Within optB88-vdW, rhombohedral ordered Mg0.5Zn0.5O (space group R-3m) (+2.4% biaxial strain in (0001), no Poisson relaxation) is found to have a ΔE vs. the undeformed cell of 13.95 meV/atom and an average in-plane stress (σxx + σyy)/2 (tensile > 0) of 8.909 GPa.
Within DFT-PBEsol, Ir2Ni2SiGe3 (space group Pm) (+1% biaxial strain in the (001) plane) is found to have a density of states N(E) averaged over approximately EF ± 0.2 eV of 0.315 states/eV per atom, a ΔE vs. the undeformed cell of 2.332 meV/atom and an average in-plane stress (σxx + σyy)/2 (tensile > 0) of 2.775 GPa.
rhombohedral FeNi (space group R-3m) was studied in DFT-PBEsol, where its V/N equals 11 Å3/atom. In the lab, FeNi (P4/mmm) shows a volume of 11.49 Å³/atom (diffraction).
Within MACE-MPA-0 (machine-learned potential), cubic ordered Sc0.75Ga0.25N (space group Pm-3m) is found to have a V/N of 11 Å3/atom.